DFT (LDA) run on CrSBr in Pmmn, #59, spins alternating (110) planes finished: maximum spin magnetic moment on a single atom = 3.101 μB; vs lab value: CrSBr (Pmmn): ordered moment = 3.09 μB (for Cr, at 1.8 K, by neutron diffraction, on a powder)
SevenNet-l3i5 (machine-learned potential) run on NaLiMn2S4 in Pmm2, +1% biaxial strain in the (001) plane (remark: not the ground state) finished: strain energy = 1.003 meV atom⁻¹, ⟨σ∥⟩ (tension positive) = 0.905 GPa
PBE+D3(BJ) run on SnCdSeTe in Pmm2, #25 finished: lowest optical phonon frequency at Γ (imaginary shown as negative) = 40.53 cm⁻¹
DFT-PBEsol run on MoTi in Cmme, #67 finished: density of states within about 0.2 eV of the Fermi energy = 1.360 states/eV per atom
DFT-PBE run on BiMnO3 in R3m, -3% biaxial strain in the (11-20) plane, other dimensions held finished: avg. NN distance rNN = 2.001 Å, minimum first-shell coordination distance d_min of O = 1.922 Å, maximum first-shell bond length around oxygen = 2.269 Å
LDA (VWN) run on NiCu2Co in Cm, #8 finished: magnetization M = 0.50 μB/atom
DFT-HSE06 run on In3LaB4O12 in R32, #155 finished: calculated E_gap = 5.02 eV
HSE06@PBE run on SrBr2 in P42/mnm, #136, on the lattice of CaBr2 finished: calculated lowest direct bandgap = 5.983 eV
DFT-PBE run on Zn2Ni5Fe3 in P4/mmm, #123, +2.25% shear strain between [100] and [001] finished: density of states within about 0.2 eV of the Fermi energy = 0.593 states/eV per atom, spin polarisation near the Fermi level = -37.00 %, maximum spin magnetic moment on a single atom = 2.680 μB, strain energy = 2.097 meV atom⁻¹, shearing stress = 2.565 GPa
DFT-PBE run on CoLaO3 in R-3c, #167 finished: density of states within about 0.2 eV of the Fermi energy = 0.755 states/eV per atom, spin polarisation near the Fermi level = -69.79 %, maximum spin magnetic moment on a single atom = 1.111 μB
rigid-ion Morse (force field) run on Al2MgO4 in Imma, #74 finished: cell volume per atom = 9.1 Å³/atom; vs lab value: Al2MgO4 (Fd-3m): volume = 9.42 Å³/atom (diffraction)
DFT-PBEsol run on NaBCl4 in Cmcm finished: cell volume per atom = 24.1 Å³/atom
DFT-PBE run on cubic TiEuO3 (remark: doubtful) finished: density of states within about 0.2 eV of the Fermi energy = 0.233 states/eV per atom, spin polarisation near the Fermi level = 66.00 %
DFT-PBEsol run on AlGa2ScN4 in Pm, #6 (remark: doubtful: it includes the strain energy of another functional's geometry) finished: formation energy = -1.23 eV atom⁻¹
DFT (LDA) run on TiWSi2 in Pmc21, #26 (remark: doubtful: it includes the strain energy of another functional's geometry) finished: formation energy = -0.45 eV atom⁻¹
DFT-PBEsol run on ScZnTlC2 in P-4m2 finished: formation energy = 0.70 eV atom⁻¹
PET-OMAD-S (machine-learned potential) run on Zn3CdSe2Te2 in Pm, #6 finished: cell volume per atom = 26.6 Å³/atom
r2SCAN+rVV10 run on WGeC2 in P3m1, #156, on the lattice of WSiC2 finished: density of states within about 0.4 eV of the Fermi energy = 0.296 states/eV per atom
rVV10 run on MgGe2SiO5 in P3m1, #156 finished: cell volume per atom = 13.5 Å³/atom
PET-MAD-S 1.6 (machine-learned potential) run on GaVScAs in Pmn21, #31, at 4 GPa finished: cell volume per atom = 15.9 Å³/atom
TPSS run on Hf3Ti3C4 in P3m1, at 8 GPa finished: density of states within about 0.2 eV of the Fermi energy = 0.408 states/eV per atom
DFT-PBEsol run on half-Heusler CoZrAs finished: elastic modulus C44 = 82.93 GPa, ν_VRH = 0.275, longitudinal acoustic velocity (polycrystalline average) = 6.068 km s⁻¹, shear sound speed (polycrystalline) = 3.381 km s⁻¹, θD from elastic constants = 444.8 K
DFT (LDA) run on Al3In4ScN8 in Pm, #6, on the lattice of ScGa4Al3N8 finished: orientationally averaged effective hole mass (harmonic average) = 0.737 mₑ
DFT-r2SCAN run on HgY in Pm-3m, #221, -2% biaxial strain in the (001) plane finished: density of states within about 0.2 eV of the Fermi energy = 0.763 states/eV per atom, mean Fermi velocity ⟨vF⟩ = 4.715 10⁵ m/s, strain energy = 5.598 meV atom⁻¹, ⟨σ∥⟩ (tension positive) = -1.547 GPa